Calculated properties

compound & space group & system & functional & remark & result & measured \\
\hline
Ag2B2SeTe3 & C2 & -1.5% biaxial strain in the (001) plane & r2SCAN & doubtful & static dielectric constant 11.4 & - \\
ZrAuHg$_{4}$ & #191 & - & HSE06 & - & volume 21.0 Å³ per atom & - \\
In3AlP2As2 & Amm2 & +1% uniaxial strain along [001] & PBEsol & - & energy relative to the unstrained cell 0.454 meV/atom; uniaxial stress, positive in tension 0.581 GPa & - \\
VPdSb & #216 & at p = 2.5 GPa & PBEsol+SOC & - & net magnetic moment 0.67 μB per atom & - \\
SrHOI & #186 & - & N12-SX & - & calculated band gap 4.71 eV & - \\
hexagonal diamond Si & #194 & -0.75% isotropic strain within the (0001) plane & EDIP (force field) & without LO-TO splitting & highest zone-center phonon frequency 628 cm⁻¹ & unstrained Si (4-layer polytype, P63/mmc): highest zone-centre phonon 516 cm⁻¹ (powder, Raman at room temperature) \\
NaTlS$_{2}$ & #166 & - & PBEsol & - & formation energy -0.56 eV per atom & - \\
InGaSeTe & #156 & - & LDA & - & bulk modulus 30 GPa & - \\